Simulation summary

When Ni5Cr (Cmmm) is calculated with MACE-MPA-0 (machine-learned potential), the B0 is 208 GPa.
When AlAgSeTe (Cc) is calculated with HSE, the mean atomic volume is 28 Å³ per atom.
We ran GGA-PBEsol on InGa5BP7 (R3m) (on the lattice of InGa5BAs7) and found that its lowest zone-center optical phonon frequency (negative if imaginary) is 41.50 cm-1.
We ran PET-MAD-S 1.6 (machine-learned potential) on NiGe (P213) and found that its mean atomic volume is 13 Å³ per atom. In the lab, NiGe (Pnma) shows a volume of 13.40 Å³/atom (diffraction).
We ran rVV10 on RbTaOIBr3 (P1) and found that its shear modulus (VRH average) is 12.39 GPa, its E_VRH is 30.35 GPa, its highest phonon frequency at q = 0 for the cell used in the calculation is 463.4 cm-1, its mixing enthalpy with respect to C2 RbTaOBr4 and C2 RbTaOI4 is 7.324 meV/atom and its Poisson's ratio (Voigt–Reuss–Hill average) is 0.225.
When Sr4Ba3O7 (Immm) (uniaxial strain ∥ [001]: -3.6%) is calculated with PBEsol0+SOC, the calculated minimum direct band gap is 4.374 eV.
When Cu2Ir (P-62m) is calculated with r²SCAN+rVV10, the mean atomic volume is 13 Å³ per atom.
We ran PET-OMat-S (machine-learned potential) on Al2In2N3Sb (Pm) ((100)-plane biaxial strain: -1.5%) and found that its lowest zone-center optical phonon frequency (negative if imaginary) is 65.12 cm-1.
When Zr4B2SbS (P-6m2) is calculated with GGA-PBEsol, the shear modulus (VRH average) is 94.49 GPa, the E_VRH is 231.5 GPa, the stiffness matrix element C11 is 244.9 GPa, the stiffness matrix element C12 is 76.17 GPa, the stiffness matrix element C13 is 90.24 GPa and the stiffness matrix element C33 is 262.5 GPa.
When PbBaBO3Br (P3) (under biaxial strain of +2.4% in the (0001) plane, other dimensions fixed) is calculated with GGA-PBEsol (remark: without LO-TO splitting), the highest-frequency Γ mode without LO–TO splitting is 1180 cm-1.
We ran AM05+U on MgCd2ZnSe4 (R3m) and found that its CBM effective mass is 0.10 m0.
When ZrHfRu2 (P4/mmm) is calculated with GGA-PBEsol, the B0 is 206 GPa.